Cs2Co3(N3)8 (P21/c): theory against experiment

Volume
- calculated, r2SCAN: 15.76 Å³/atom
- lab: 16.21 Å³/atom (diffraction)